Simulation summary

## tetragonal BaPdAlSi2 (I-4m2), lattice fixed to that of CaPdAlSi2
PBEsol results
resistivity from phonons at 300 K (in the basal plane): 12.14 μΩ cm
resistivity from phonons at 300 K (along c): 24.37 μΩ cm
electron-phonon coupling constant λ: 0.218
electrons' mean free path at 300 K: 14.91 nm

## tetragonal TiAuAl (I4mm)
r2SCAN results
resistivity from phonons at 300 K (in the basal plane): 18.86 μΩ cm
resistivity from phonons at 300 K (along c): 18.72 μΩ cm
electron-phonon coupling constant λ: 0.352
electrons' mean free path at 300 K: 8.417 nm

## PtAl (P4/nmm)
PBEsol results
resistivity from phonons at 300 K (in the basal plane): 7.567 μΩ cm
resistivity from phonons at 300 K (along c): 6.480 μΩ cm
electron-phonon coupling constant λ: 0.341
electrons' mean free path at 300 K: 16.89 nm
expt.: PtAl (cubic chiral B20 (FeSi type), P213): resistivity = 51 μΩ cm (single crystal, 300 K, electrical transport)

## 4H-Au (P63/mmc), started as P63/mmc
r2SCAN results
resistivity from phonons at 300 K (in the basal plane): 3.069 μΩ cm
resistivity from phonons at 300 K (along c): 3.604 μΩ cm
electron-phonon coupling constant λ: 0.231
electrons' mean free path at 300 K: 27.44 nm
expt.: Au (Fm-3m): resistivity = 2.214 μΩ cm (polycrystal, 293 K, handbook value), electron–phonon coupling constant = 0.13 (femtosecond pump-probe reflectivity); Au (fcc, Fm-3m): resistivity = 2.2 μΩ cm (293 K)

## rhombohedral CdB (R-3m)
PBEsol results
resistivity from phonons at 300 K (in the basal plane): 8.833 μΩ cm
resistivity from phonons at 300 K (along c): 9.369 μΩ cm
electron-phonon coupling constant λ: 0.991
electrons' mean free path at 300 K: 12.05 nm

## tetragonal BeCu2 (I4/mmm)
r2SCAN results
resistivity from phonons at 300 K (in the basal plane): 3.729 μΩ cm
resistivity from phonons at 300 K (along c): 5.187 μΩ cm
electron-phonon coupling constant λ: 0.270
electrons' mean free path at 300 K: 18.36 nm

## hexagonal SrPt3Ga2 (P6/mmm)
r2SCAN results
resistivity from phonons at 300 K (in the basal plane): 34.19 μΩ cm
resistivity from phonons at 300 K (along c): 4.354 μΩ cm
electron-phonon coupling constant λ: 0.323
electrons' mean free path at 300 K: 14.67 nm

## tetragonal CaNiAsN (P4/nmm)
r2SCAN results
resistivity from phonons at 300 K (in the basal plane): 29.58 μΩ cm
resistivity from phonons at 300 K (along c): 147.5 μΩ cm
electron-phonon coupling constant λ: 0.358
electrons' mean free path at 300 K: 4.860 nm

## La2AuO2 (I4/mmm), on the lattice of Y2AuO2
PBEsol results
resistivity from phonons at 300 K (in the basal plane): 10.27 μΩ cm
resistivity from phonons at 300 K (along c): 235.0 μΩ cm
electron-phonon coupling constant λ: 0.188
electrons' mean free path at 300 K: 18.17 nm

## tetragonal CaPd2PAs (I4mm)
r2SCAN results
resistivity from phonons at 300 K (in the basal plane): 36.32 μΩ cm
resistivity from phonons at 300 K (along c): 14.88 μΩ cm
electron-phonon coupling constant λ: 0.525
electrons' mean free path at 300 K: 5.901 nm

## tetragonal Ta3W2V (P4/mmm)
r2SCAN results
resistivity from phonons at 300 K (in the basal plane): 12.51 μΩ cm
resistivity from phonons at 300 K (along c): 17.88 μΩ cm
electron-phonon coupling constant λ: 0.653
electrons' mean free path at 300 K: 5.182 nm

## tetragonal TiTaW2Mo4 (P4/mmm)
r2SCAN results
resistivity from phonons at 300 K (in the basal plane): 5.102 μΩ cm
resistivity from phonons at 300 K (along c): 5.078 μΩ cm
electron-phonon coupling constant λ: 0.241
electrons' mean free path at 300 K: 16.57 nm

## SrMgAg2Zn2 (P-3m1)
r2SCAN results
resistivity from phonons at 300 K (in the basal plane): 7.851 μΩ cm
resistivity from phonons at 300 K (along c): 29.78 μΩ cm
electron-phonon coupling constant λ: 0.380
electrons' mean free path at 300 K: 12.41 nm

## tetragonal CaAlIn (I4/mmm)
r2SCAN results
resistivity from phonons at 300 K (in the basal plane): 23.01 μΩ cm
resistivity from phonons at 300 K (along c): 31.18 μΩ cm
electron-phonon coupling constant λ: 0.562
electrons' mean free path at 300 K: 7.894 nm

## tetragonal Pt2CuAl (P4/mmm)
PBEsol results
resistivity from phonons at 300 K (in the basal plane): 12.56 μΩ cm
resistivity from phonons at 300 K (along c): 9.841 μΩ cm
electron-phonon coupling constant λ: 0.162
electrons' mean free path at 300 K: 19.51 nm

## rhombohedral Ba2PdCu (R3m)
r2SCAN results
resistivity from phonons at 300 K (in the basal plane): 27.68 μΩ cm
resistivity from phonons at 300 K (along c): 35.20 μΩ cm
electron-phonon coupling constant λ: 0.306
electrons' mean free path at 300 K: 7.059 nm

## rhombohedral V2Ta3 (R-3m)
r2SCAN results
resistivity from phonons at 300 K (in the basal plane): 34.32 μΩ cm
resistivity from phonons at 300 K (along c): 31.58 μΩ cm
electron-phonon coupling constant λ: 1.089
electrons' mean free path at 300 K: 2.023 nm

## trigonal TiSi4TaC6 (P3m1)
r2SCAN results
remark: doubtful
resistivity from phonons at 300 K (in the basal plane): 122.4 μΩ cm
resistivity from phonons at 300 K (along c): 5255 μΩ cm
electron-phonon coupling constant λ: 0.724
electrons' mean free path at 300 K: 2.993 nm

## tetragonal LaTiPt2Al (I-4m2), lattice fixed to that of SrTiPt2Al
r2SCAN results
resistivity from phonons at 300 K (in the basal plane): 60.19 μΩ cm
resistivity from phonons at 300 K (along c): 276.7 μΩ cm
electron-phonon coupling constant λ: 0.596
electrons' mean free path at 300 K: 2.275 nm

## rhombohedral Ag2Pd3Sn2 (R3m)
r2SCAN results
resistivity from phonons at 300 K (in the basal plane): 8.490 μΩ cm
resistivity from phonons at 300 K (along c): 21.49 μΩ cm
electron-phonon coupling constant λ: 0.260
electrons' mean free path at 300 K: 14.24 nm

## NiCoGe2Si2 (R3m)
r2SCAN results
resistivity from phonons at 300 K (in the basal plane): 9.094 μΩ cm
resistivity from phonons at 300 K (along c): 9.687 μΩ cm
electron-phonon coupling constant λ: 0.248
electrons' mean free path at 300 K: 18.14 nm

## tetragonal TiMoSb (I4mm)
r2SCAN results
resistivity from phonons at 300 K (in the basal plane): 72.39 μΩ cm
resistivity from phonons at 300 K (along c): 43.01 μΩ cm
electron-phonon coupling constant λ: 1.260
electrons' mean free path at 300 K: 1.894 nm

## rhombohedral Sr2Au3Sn (R-3m)
r2SCAN results
resistivity from phonons at 300 K (in the basal plane): 28.01 μΩ cm
resistivity from phonons at 300 K (along c): 17.13 μΩ cm
electron-phonon coupling constant λ: 0.537
electrons' mean free path at 300 K: 6.805 nm

## Sc6Al2CN (Fm-3m), +2.4% uniaxial strain along [111]
PBEsol results
resistivity from phonons at 300 K (in the basal plane): 22.95 μΩ cm
resistivity from phonons at 300 K (along c): 22.83 μΩ cm
electron-phonon coupling constant λ: 0.107
electrons' mean free path at 300 K: 13.88 nm

## tetragonal ZnScZr2 (P4mm), lattice fixed to that of MgScZr2
r2SCAN results
resistivity from phonons at 300 K (in the basal plane): 116.0 μΩ cm
resistivity from phonons at 300 K (along c): 249.7 μΩ cm
electron-phonon coupling constant λ: 0.971
electrons' mean free path at 300 K: 1.552 nm

## CaRhGe3 (I4mm)
r2SCAN results
resistivity from phonons at 300 K (in the basal plane): 36.17 μΩ cm
resistivity from phonons at 300 K (along c): 25.60 μΩ cm
electron-phonon coupling constant λ: 0.546
electrons' mean free path at 300 K: 6.342 nm

## Zr2PdPtCu2In2 (P-4m2)
PBEsol results
resistivity from phonons at 300 K (in the basal plane): 47.09 μΩ cm
resistivity from phonons at 300 K (along c): 51.25 μΩ cm
electron-phonon coupling constant λ: 0.433
electrons' mean free path at 300 K: 4.549 nm

## HfVSi (P4/nmm)
r2SCAN results
resistivity from phonons at 300 K (in the basal plane): 12.33 μΩ cm
resistivity from phonons at 300 K (along c): 28.30 μΩ cm
electron-phonon coupling constant λ: 0.195
electrons' mean free path at 300 K: 11.26 nm

## Cd5Ag (P-6m2), on the lattice of Au5Ag
r2SCAN results
resistivity from phonons at 300 K (in the basal plane): 4.467 μΩ cm
resistivity from phonons at 300 K (along c): 4.104 μΩ cm
electron-phonon coupling constant λ: 0.211
electrons' mean free path at 300 K: 29.43 nm

## tetragonal BaZnGa2Al (I-4m2)
r2SCAN results
resistivity from phonons at 300 K (in the basal plane): 22.90 μΩ cm
resistivity from phonons at 300 K (along c): 41.79 μΩ cm
electron-phonon coupling constant λ: 0.507
electrons' mean free path at 300 K: 7.025 nm

## Ba2Sr2Zn (P4/mmm)
PBEsol results
remark: doubtful
resistivity from phonons at 300 K (in the basal plane): 110.6 μΩ cm
resistivity from phonons at 300 K (along c): 96.04 μΩ cm
electron-phonon coupling constant λ: 0.401
electrons' mean free path at 300 K: 3.244 nm

## hexagonal ordered ScTe0.5Se0.5 (P-6m2), under uniaxial strain of +4.5% in the [0001] direction
r2SCAN results
resistivity from phonons at 300 K (in the basal plane): 60.49 μΩ cm
resistivity from phonons at 300 K (along c): 48.78 μΩ cm
electron-phonon coupling constant λ: 0.375
electrons' mean free path at 300 K: 3.857 nm